Calculations on ScGaN2 [R-3m] with LDA yield a volume per atom of 10 Å3/atom. Calculations on IrCoNi2Si4 [Pm] (+3% biaxial strain in the (001) plane) with GGA-PBEsol yield a volume per atom of 13 Å3/atom. Calculations on Cu4AlGa3O8 [P-3m1] with LDA yield a volume per atom of 10 Å3/atom. With PBE+D3(BJ), we obtain for Sn3S2Se4 [R3] (at 0.5 GPa) a volume per atom of 24 Å3/atom. With SevenNet-0 (machine-learned potential), we obtain for PbNi2O3 [Cmmm] (under an applied pressure of 4 GPa) (remark: doubtful: it relaxed to a cell whose proportions differ from the given one's by over 8%) a volume per atom of 14 Å3/atom. Calculations on Sc3In2N5 [I4/mmm] ((001) in-plane biaxial strain of +1%) with PET-MAD-S 1.6 (machine-learned potential) yield a volume per atom of 12 Å3/atom. Calculations on A15 V3Pt [Pm-3n] with MACE-MPA-0 (machine-learned potential) yield a volume per atom of 14 Å3/atom. Experiment gives it a volume of 13.89 Å³/atom (diffraction). With CHGNet 0.3.0+D3(BJ) (machine-learned potential), we obtain for Mo3WS8 [Pmm2] a volume per atom of 18 Å3/atom. Calculations on Tl2Ba2CuO6 [I4/mmm] (+2.25% biaxial strain in the (100) plane) with GGA-PBE yield a volume per atom of 17 Å3/atom. Experiment gives unstrained Tl2Ba2CuO6 (Cmce) a volume of 15.87 Å³/atom (diffraction). Calculations on CdZn3O4 [R3m] (+1.5% biaxial strain in the (0001) plane) with MACE-MPA-0+D3(BJ) (machine-learned potential) yield a volume per atom of 13 Å3/atom. With PET-MAD-S 1.6 (machine-learned potential), we obtain for SnSi6C3 [Cm] (under an applied pressure of 6 GPa) a volume per atom of 13 Å3/atom. With MACE-MPA-0 (machine-learned potential), we obtain for Ni2Cu [I4/mmm] a volume per atom of 11 Å3/atom.